Calculated properties

With DFT-r2SCAN, we obtain for tetragonal SrPbNb<sub>2</sub>O<sub>6</sub> in P4/mmm, no. 123 a lowest optical phonon at the zone centre (negative if imaginary) of -44.77 cm⁻¹.
Calculations on infinite-layer SrCuO2 in P4/mmm with DFT-PBEsol yield a bulk modulus of 122 GPa.
Calculations on rutile TiO<sub>2</sub> in P4<sub>2</sub>/mnm, no. 136 (+1.5% biaxial strain in the (110) plane) with PET-MAD-S 1.6 (machine-learned potential) yield a volume of 10.7 Å³/atom. Measurements on unstrained TiO2 (P42/mnm) find a volume of 10.38 Å³/atom (diffraction).
With PBE+D3(BJ), we obtain for orthorhombic SrInGa in Pnma, no. 62 a volume of 26.3 Å³/atom.
Calculations on orthorhombic ordered In<sub>0.5</sub>Ga<sub>0.25</sub>Al<sub>0.25</sub>N in Ama2, no. 40 with GFN1-xTB (tight binding) yield an energy relative to the I-4 order of 24.37 meV/atom.
With MACE-MPA-0 (machine-learned potential), we obtain for tetragonal CdCoO<sub>2</sub> in P-4m2, no. 115 (+1% uniaxial strain along [110]) a volume of 14.4 Å³/atom.
With DFT-PBEsol, we obtain for tetragonal YSc<sub>2</sub>N<sub>3</sub> in I4/mmm, no. 139 (-1.5% biaxial strain in the (110) plane) a volume of 12.0 Å³/atom.
With EAM (force field), we obtain for Cu6Al5 in C2/c (+1% biaxial strain in the (001) plane) a volume of 14.5 Å³/atom.